r2SCAN gives CaSb$_2$Zn$_2$ (P$\bar{3}$m1) (+1% isotropic strain within the (0001) plane) (remark: doubtful) an electronic DOS in a window of about ±0.2 eV centered on the Fermi energy of 0.018 states/eV per atom. r2SCAN gives alpha-Ta2C (P-3m1) an electronic DOS in a window of about ±0.2 eV centered on the Fermi energy of 0.220 states/eV per atom, an avg. Fermi velocity v$_F$ of 5.001 10⁵ m/s, an unscreened plasma energy averaged over polarisation directions of 3.810 eV, a Drude plasma frequency for light polarized in the basal plane of 3.664 eV, a c-axis Drude plasma frequency of 4.086 eV and a product of resistivity and electron mean free path, averaged over directions of 22.39 10⁻¹⁶ Ω m². PBEsol gives zirconium monosulfide (P$\bar{6}$m2) (using the TiS cell parameters) an electronic DOS in a window of about ±0.2 eV centered on the Fermi energy of 0.193 states/eV per atom and an avg. Fermi velocity v$_F$ of 2.759 10⁵ m/s. r2SCAN predicts that fluorite-type AuIn$_2$ has an electronic DOS in a window of about ±0.2 eV centered on the Fermi energy of 0.329 states/eV per atom, an avg. Fermi velocity v$_F$ of 12.17 10⁵ m/s, an unscreened plasma energy averaged over polarisation directions of 7.545 eV and a product of resistivity and electron mean free path, averaged over directions of 11.12 10⁻¹⁶ Ω m². PBEsol predicts that rock-salt ZrN (Fm-3m) (at 4 GPa) has an electronic DOS in a window of about ±0.2 eV centered on the Fermi energy of 0.320 states/eV per atom, an avg. Fermi velocity v$_F$ of 10.51 10⁵ m/s, an unscreened plasma energy averaged over polarisation directions of 9.020 eV and a product of resistivity and electron mean free path, averaged over directions of 6.515 10⁻¹⁶ Ω m². As measured, ZrN (Fm-3m) has a plasma energy of 8.08 eV (film, Drude-Lorentz fit to a published dielectric function). r2SCAN predicts that Ga (Cmce) (+1% uniaxial strain along [100], other dimensions held) has an electronic DOS in a window of about ±0.2 eV centered on the Fermi energy of 0.170 states/eV per atom, an avg. Fermi velocity v$_F$ of 8.120 10⁵ m/s, an unscreened plasma energy averaged over polarisation directions of 5.709 eV, a product of resistivity and electron mean free path, averaged over directions of 18.65 10⁻¹⁶ Ω m² and a uniaxial stress (tension positive) of 0.869 GPa. PBEsol predicts that AlB2-type vanadium diboride (P6/mmm) has an electronic DOS in a window of about ±0.2 eV centered on the Fermi energy of 0.391 states/eV per atom, an avg. Fermi velocity v$_F$ of 5.065 10⁵ m/s, a G$_{Hill}$ of 257.0 GPa, an E$_{VRH}$ of 599.8 GPa, a stiffness matrix element C11 of 713.4 GPa and a stiffness matrix element C12 of 126.3 GPa. Experimentally, it has a Young's modulus of 510 GPa. r2SCAN predicts that rock-salt YS (Fm-3m) has an electronic DOS in a window of about ±0.2 eV centered on the Fermi energy of 0.439 states/eV per atom and an avg. Fermi velocity v$_F$ of 9.027 10⁵ m/s. revPBE predicts that NiAg3 (P-6m2) has an electronic DOS in a window of about ±0.2 eV centered on the Fermi energy of 0.582 states/eV per atom, an avg. Fermi velocity v$_F$ of 5.257 10⁵ m/s and a spin polarization around the Fermi energy of -27.18 %. PBE+SOC gives SrLi (Pm-3m) an electronic DOS in a window of about ±0.2 eV centered on the Fermi energy of 0.959 states/eV per atom and an avg. Fermi velocity v$_F$ of 5.092 10⁵ m/s. PBE predicts that AlCu (R$\bar{3}$m) has an electronic DOS in a window of about ±0.2 eV centered on the Fermi energy of 0.312 states/eV per atom and an avg. Fermi velocity v$_F$ of 9.646 10⁵ m/s. PBE predicts that fcc vanadium dihydride (-1% isotropic strain within the (001) plane) has an electronic DOS in a window of about ±0.2 eV centered on the Fermi energy of 0.478 states/eV per atom, an avg. Fermi velocity v$_F$ of 3.402 10⁵ m/s, an unscreened plasma energy averaged over polarisation directions of 5.028 eV, a Drude plasma frequency for light polarized in the basal plane of 4.970 eV, a c-axis Drude plasma frequency of 5.143 eV and a product of resistivity and electron mean free path, averaged over directions of 7.167 10⁻¹⁶ Ω m². PBEsol predicts that CsCl-type YZn has an electronic DOS in a window of about ±0.2 eV centered on the Fermi energy of 1.160 states/eV per atom, an avg. Fermi velocity v$_F$ of 2.868 10⁵ m/s, an unscreened plasma energy averaged over polarisation directions of 4.151 eV and a product of resistivity and electron mean free path, averaged over directions of 10.17 10⁻¹⁶ Ω m². RPBE gives body-centered cubic molybdenum (under +1.5% shear between [110] and [001]) an electronic DOS in a window of about ±0.2 eV centered on the Fermi energy of 0.629 states/eV per atom, an avg. Fermi velocity v$_F$ of 7.760 10⁵ m/s, an unscreened plasma energy averaged over polarisation directions of 8.443 eV, a product of resistivity and electron mean free path, averaged over directions of 6.141 10⁻¹⁶ Ω m², a strain energy of 1.282 meV per atom and a shear stress of 1.601 GPa. In experiments on Mo (Im-3m), the product of resistivity and mean free path is 6.2 10⁻¹⁶ Ω m² (film, 295 K, by Fuchs' model, Fuchs-Sondheimer fit of resistivity against thickness). In experiments on unstrained Mo (Im-3m), the plasma energy is 5.78 eV (from infrared Drude fit, optical). LDA (VWN)+SOC predicts that full-Heusler Ni$_2$SnTi (at 4 GPa) has an electronic DOS in a window of about ±0.2 eV centered on the Fermi energy of 0.637 states/eV per atom and an avg. Fermi velocity v$_F$ of 3.149 10⁵ m/s. r2SCAN predicts that B2 ZrRu (Pm-3m) has an electronic DOS in a window of about ±0.2 eV centered on the Fermi energy of 0.258 states/eV per atom, an avg. Fermi velocity v$_F$ of 7.451 10⁵ m/s, an unscreened plasma energy averaged over polarisation directions of 4.768 eV and a product of resistivity and electron mean free path, averaged over directions of 17.52 10⁻¹⁶ Ω m². PBE gives ordered Ti$_{0.25}$Zr$_{0.75}$N (P4/mmm) (using the HfZr$_3$N$_4$ cell parameters) an electronic DOS in a window of about ±0.2 eV centered on the Fermi energy of 0.399 states/eV per atom. PBE+D3 predicts that B2 AuZn has an electronic DOS in a window of about ±0.2 eV centered on the Fermi energy of 0.238 states/eV per atom, an avg. Fermi velocity v$_F$ of 15.24 10⁵ m/s, an unscreened plasma energy averaged over polarisation directions of 9.410 eV and a product of resistivity and electron mean free path, averaged over directions of 8.271 10⁻¹⁶ Ω m². r2SCAN gives AgTi (P4/nmm) (using the TiCd cell parameters) an electronic DOS in a window of about ±0.2 eV centered on the Fermi energy of 0.760 states/eV per atom, an unscreened plasma energy averaged over polarisation directions of 4.303 eV, a Drude plasma frequency for light polarized in the basal plane of 4.612 eV, a c-axis Drude plasma frequency of 3.608 eV, a product of resistivity and electron mean free path, averaged over directions of 13.94 10⁻¹⁶ Ω m² and a basal-plane resistivity scaling figure of merit (ρ$_{0λ}$) of 13.96 10⁻¹⁶ Ω m². PBE predicts that Ta3TiC4 (P4/mmm) has an electronic DOS in a window of about ±0.2 eV centered on the Fermi energy of 0.334 states/eV per atom. PBEsol predicts that Ta3AlC (Pm-3m) has an electronic DOS in a window of about ±0.2 eV centered on the Fermi energy of 1.320 states/eV per atom, a G$_{Hill}$ of 16.03 GPa, an E$_{VRH}$ of 46.97 GPa, a stiffness matrix element C11 of 254.4 GPa, a stiffness matrix element C12 of 204.3 GPa and a stiffness matrix element C44 of 11.80 GPa. SCAN predicts that A15 Mo3Si (Pm-3n) has an electronic DOS in a window of about ±0.2 eV centered on the Fermi energy of 0.460 states/eV per atom. PBEsol gives BMoW (P3m1) (using the WMoC cell parameters) an electronic DOS in a window of about ±0.2 eV centered on the Fermi energy of 0.385 states/eV per atom, an avg. Fermi velocity v$_F$ of 5.945 10⁵ m/s, an unscreened plasma energy averaged over polarisation directions of 5.607 eV, a Drude plasma frequency for light polarized in the basal plane of 5.073 eV, a c-axis Drude plasma frequency of 6.546 eV and a product of resistivity and electron mean free path, averaged over directions of 10.02 10⁻¹⁶ Ω m². AM05 predicts that D022 titanium trialuminide (I4/mmm) has an electronic DOS in a window of about ±0.2 eV centered on the Fermi energy of 0.430 states/eV per atom, an avg. Fermi velocity v$_F$ of 4.635 10⁵ m/s, an unscreened plasma energy averaged over polarisation directions of 4.239 eV, a Drude plasma frequency for light polarized in the basal plane of 4.364 eV, a c-axis Drude plasma frequency of 3.976 eV and a product of resistivity and electron mean free path, averaged over directions of 14.45 10⁻¹⁶ Ω m².